DFT results

Calculations on ZrIr2SSe5 in Cm, monoclinic with rVV10 yield a volume of 22.1 Å³/atom.
Calculations on Mn3Co in Pmmm, orthorhombic with MEAM (force field) yield a volume of 11.9 Å³/atom.
With r²SCAN, we obtain for V3W2 in I4/mmm, tetragonal a volume of 14.2 Å³/atom.
With HSE, we obtain for AlHfZn in I4mm, tetragonal a volume of 17.4 Å³/atom.
Calculations on MgHfIrTl in F-43m, cubic with PBEsol+D3(BJ)-ATM yield a volume of 17.3 Å³/atom.
Calculations on InBr in Fm-3m, cubic with HSE yield a volume of 37.6 Å³/atom. Measurements on InBr (Cmcm) find a volume of 32.67 Å³/atom (diffraction).
With optB86b-vdW, we obtain for GeBi4Te7 in P-3m1, trigonal a volume of 33.3 Å³/atom.
With SOGGA, we obtain for Y2AuAg in Amm2 a volume of 23.1 Å³/atom.
With GGA-PBEsol, we obtain for ZrNbGaC in P-6m2, hexagonal a volume of 15.2 Å³/atom.
Calculations on SnSbTe3 in P2_1/m, monoclinic with rVV10 yield a volume of 34.0 Å³/atom.
Calculations on Mg2ZrRh4In in P4/mmm, tetragonal with SCAN+rVV10 yield a volume of 15.4 Å³/atom.
With SevenNet-0 (machine-learned potential), we obtain for ordered Sn0.5Ge0.5O2 in Cmmm, orthorhombic a volume of 11.1 Å³/atom.